InMg2CuTe4 [I-4]; r²SCAN+rVV10; V/N 32 Å^3/atom
ZnPd2Sc [I4/mmm]; r2SCAN meta-GGA; shear elastic modulus 52 GPa; tensile modulus 139 GPa
Mn15K4Se21 [C2/m]; r2SCAN meta-GGA; formation energy -0.9 eV per atom
Ba2NiScGeO3 [P4/nmm]; r²SCAN+rVV10; V/N 18 Å^3/atom
Cu2BiSbS4 [Pmn2_1]; r²SCAN+D4; incompressibility 58 GPa
SnGe3Te4 [R3m]; HSEsol; calculated bandgap 0.2 eV
B1 MgSe, carriers: holes; PBEsol, with the gap widened to HSE06's; electronic part of the relative permittivity after widening the bandgap to that of HSE06 6.0; static dielectric constant with the band gap corrected to the HSE06 value 17.7
Mo8GdCa7Sr8Ba8O47N [P1]; r2SCAN meta-GGA; tensile modulus 151 GPa
Cs2C2O4 [P2_1/c], (001) surface; r²SCAN+rVV10; surface energy 0.3 J m-2
SrBaCs2Br6 [P2_1/c]; PBEsol ΔSCF, scaled to measurement; predicted lowest Ce³⁺ 4f → 5d excitation energy 3.73 eV
Ta2Sc4C5 [P2/m]; r2SCAN meta-GGA; crystallographic density D_x 6.94 g/cm³; E_hull (compound itself excluded from the hull) 8 meV atom⁻¹; cohesive energy 7.13 eV per atom; electronic DOS g(E_F) 0.27 per eV per atom
Ir9LaRb10O30 [R-3m]; r2SCAN meta-GGA (remark: the magnetic order is undecided); magnetic moment per atom 0.0 μB per atom